Computed values

- ilmenite-type NaNbO3 (space group R-3), +1% biaxial strain in the (0001) plane: vdW-DF2 mean atomic volume 13.7 Å^3/atom; vs lab value: unstrained NaNbO3 (R-3): volume 12.83 Å³/atom (diffraction)
- Ir2SbAsSe2 (space group P21, no. 4), -0.75% strain applied along the [001] axis: PBEsol mean atomic volume 18.5 Å^3/atom
- KGaSe2 (space group I-42d, no. 122): r²SCAN+D3(BJ) mean atomic volume 28.0 Å^3/atom
- Sr3Al2As3P (space group C2), -1.2% uniaxial strain along [100]: BEEF-vdW mean atomic volume 27.0 Å^3/atom
- BaRu2BGe2 (space group P4/mmm, no. 123): PET-OMAD-S (machine-learned potential) mean atomic volume 17.6 Å^3/atom
- CoPd5 (space group P-62m, no. 189): r²SCAN+rVV10 mean atomic volume 14.3 Å^3/atom
- Lu2PtO2 (space group I4/mmm): PBEsol mean atomic volume 15.8 Å^3/atom
- zinc selenide (ZnSe) (space group P3m1, no. 156): r2SCAN mean atomic volume 22.7 Å^3/atom; vs lab value: ZnSe (F-43m): volume 22.76 Å³/atom (diffraction)
- YAlN2 (space group P3m1, no. 156), (10-10) plane strained biaxially by -1.5%: PBEsol mean atomic volume 13.9 Å^3/atom
- LaCdZnAl2 (space group I-4m2, no. 119): r2SCAN mean atomic volume 21.6 Å^3/atom
- Bi3SbS4F4 (space group Pm, no. 6): PET-MAD-S 1.6+D3(BJ) (machine-learned potential) mean atomic volume 18.7 Å^3/atom
- rock salt silicon carbide: non-SCC DFTB (tight binding) mean atomic volume 11.4 Å^3/atom; vs lab value: SiC (R3m): volume 10.35 Å³/atom (diffraction)
- BaLaAu4 (space group Cmmm, no. 65): PET-OMat-S (machine-learned potential) mean atomic volume 27.2 Å^3/atom
- In5GaAs2Sb4 (space group Cm, no. 8): r²SCAN+D3(BJ) mean atomic volume 31.3 Å^3/atom
- Nb5Fe (space group P4/mmm), +0.8% biaxial strain in the (001) plane: r²SCAN+rVV10 mean atomic volume 16.9 Å^3/atom
- K2InF5 (space group P4/mmm, no. 123): HSE06 mean atomic volume 20.3 Å^3/atom